We ran LAK on tetragonal Mg-Au-Ag compound MgAu5Ag2 (space group I4/mmm, no. 139) (remark: doubtful: it includes the strain energy of another functional's geometry) and found that its enthalpy of formation is -0.16 eV atom⁻¹.
When tetragonal manganese platinum nickel nitride MnPtNi2N (space group P4/mmm, no. 123) (moments aligned in the same direction) is calculated with HSE06, the magnetic moment per atom is 1.09 Bohr magnetons per atom.
When trigonal PbSbAsO6 (space group P312, no. 149) (same cell size and shape as BaSbAsO6) is calculated with GW (G₀W₀@r2SCAN), the calculated lowest direct bandgap is 4.900 eV.
We ran r2SCAN+rVV10 on WNb2S2Se2Te2 (space group P3m1) and found that its enthalpy of formation is -0.72 eV atom⁻¹.
We ran LDA on rhombohedral Ta-V-Fe compound Ta2VFe3 (space group R-3m, no. 166) ((0001) in-plane biaxial strain of +4.5%) and found that its N(E) within ~0.2 eV of E_F is 1.301 states/eV per atom, its highest spin moment of any atom is 0.000 Bohr magnetons, its strain energy per atom is 65.79 meV atom⁻¹ and its mean biaxial stress (tension positive) is 17.75 GPa.
When Cs2InH5 (space group P4/mmm) is calculated with vdW-DF3-opt1, the hole eff. mass (directional harmonic avg.) is 0.714 m0, the modulus of rigidity (Hill average) is 12.69 GPa, the VRH Young's modulus is 30.75 GPa, the elastic stiffness constant C11 is 35.66 GPa and the elastic stiffness constant C12 is 0.14 GPa.
We ran LDA on orthorhombic hafnium aluminum germanide HfAlGe (space group Cmcm, no. 63) ((001) in-plane biaxial strain of -0.75%) and found that its V/N is 17.0 A^3/atom.
Experimentally, MoAs2 (C2) at ambient pressure has a volume of 16.77 Å³/atom (diffraction). When orthorhombic molybdenum arsenide MoAs2 (space group Cmc21, no. 36) (under 3 GPa) is calculated with rMS-RPBEl, the V/N is 16.6 A^3/atom.
We ran LDA+U on orthorhombic lithium tin lead oxide Li8SnPbO8 (space group Amm2, no. 38) and found that its V/N is 10.5 A^3/atom.
We ran HLE17 on rhombohedral scandium yttrium gallium phosphide Sc2Y2GaP5 (space group R-3m, no. 166) and found that its N(E) within ~0.2 eV of E_F is 0.110 states/eV per atom.
When tetragonal Ta-Al compound TaAl8 (space group I4/mmm, no. 139) (same cell size and shape as CrAl8) is calculated with PBEsol, the calculated band gap is 0.00 eV.
When triclinic C22H32Se4 (space group P-1, no. 2) (same cell size and shape as C22H32S4) is calculated with DD-PBE0, the calculated band gap is 3.31 eV.
We ran PBEsol on orthorhombic strontium calcium yttrium oxide SrCaY4O8 (space group Amm2, no. 38) ((001) in-plane biaxial strain of +2.4%) and found that its strain energy per atom is 10.93 meV atom⁻¹ and its mean biaxial stress (tension positive) is 5.157 GPa.
We ran r²SCAN on trigonal barium iron platinum oxide BaFePtO6 (space group P-31c, no. 163) (ferromagnetic) and found that its unit-cell edge length a is 5.111 Å, its c is 11.44 Å, its ρ_calc is 6.217 g/cm³ and its average nearest-neighbour interatomic distance is 1.955 Å.
We ran r²SCAN on trigonal Sr4Ag4AsPBi2 (space group P3m1, no. 156) and found that its enthalpy of formation is -0.76 eV atom⁻¹.
When TiNbS (space group P4/nmm) is calculated with r2SCAN+D3(BJ), the enthalpy of formation is -1.09 eV atom⁻¹.
We ran DD-PBE0 on α-CF4 (space group C2/c, no. 15) (under 0.5 GPa) and found that its calculated lowest direct bandgap is 17.28 eV.
When monoclinic zirconium nickel platinum germanide Zr4NiPt3Ge4 (space group Pm, no. 6) (ε_[010] = -1.5%, uniaxial) is calculated with r²SCAN, the V/N is 16.7 A^3/atom.
We ran rSCAN on cubic As4GeS8 (space group F-43m, no. 216) (under 3 GPa) and found that its V/N is 21.4 A^3/atom.
When rhombohedral Pb4SnS4Te (space group R3m, no. 160) is calculated with MACE-MPA-0 (machine-learned potential), the enthalpy of formation is -0.49 eV atom⁻¹.
We ran LDA on Ag5Pt4Ni (space group Pmmm) and found that its bulk modulus B_0 is 205 GPa.
We ran SevenNet-0 (machine-learned potential) on AuAlSe2 (space group R3m) and found that its lowest zone-center optical phonon frequency (negative if imaginary) is 30.15 cm⁻¹.
We ran PBEsol on tetragonal Ti-Mo-Ru compound TiMoRu2 (space group P4/mmm, no. 123) and found that its bulk modulus B_0 is 268 GPa.
When TiReFe4 (space group F-43m) is calculated with r²SCAN, the N(E) within ~0.2 eV of E_F is 0.600 states/eV per atom, the spin polarization near the Fermi level is 3.23 % and the highest spin moment of any atom is 2.599 Bohr magnetons.
We ran r²SCAN on Sc2LiCu2 (space group I4/mmm) and found that its ρ_calc is 4.246 g/cm³, its average nearest-neighbour interatomic distance is 2.750 Å, its unit-cell edge length a is 3.285 Å, its c is 16.23 Å and its mean distance between the lithium site and the 14 closest atoms is 3.181 Å.
We ran r²SCAN on cubic sodium gold telluride Na3AuTe2 (space group I4132, no. 214) (ε_[111] = +2.4%, uniaxial) and found that its strain energy per atom is 1.024 meV atom⁻¹ and its σ_uniaxial (tensile > 0) is 0.569 GPa.
When monoclinic C6H9N3Te2 (space group P21, no. 4) is calculated with PET-MAD-S 1.6+D3(BJ) (machine-learned potential), the modulus of rigidity (Hill average) is 7.45 GPa, the VRH Young's modulus is 18.44 GPa and the Poisson's ratio (Voigt–Reuss–Hill average) is 0.238.
When monoclinic lithium vanadium bromide LiVBr4 (space group P2/m, no. 10) (moments aligned in the same direction) is calculated with r2SCAN+rVV10, the magnetic moment per atom is 0.33 Bohr magnetons per atom.
We ran rMS-RPBEl on ZrTiMoO6 (space group Cm) and found that its calculated band gap is 0.00 eV.
When trigonal Be4Zn2Se5Te (space group P3m1, no. 156) ((0001) in-plane biaxial strain of +0.5%) is calculated with PET-OMAD-S (machine-learned potential), the V/N is 19.7 A^3/atom.
When orthorhombic ZrNbCN (space group Pmma, no. 51) is calculated with TM, the calculated band gap is 0.00 eV.
We ran mBEEF on monoclinic LiSb3O8 (space group C2/m, no. 12) (remark: doubtful: it relaxed to a cell whose proportions differ from the given one's by over 8%) and found that its enthalpy of formation is -1.49 eV atom⁻¹.